When unstrained K2SiF6 (Fm-3m) is measured, the optical gap is 9.6 eV (powder, 7.3 K, exciton peak in synchrotron VUV luminescence excitation spectrum). r²SCAN+D3(BJ) predicts that cubic potassium fluorosilicate (Fm-3m, cubic) (+1.6% strain applied along the [001] axis) has a computed band gap of 8.09 eV.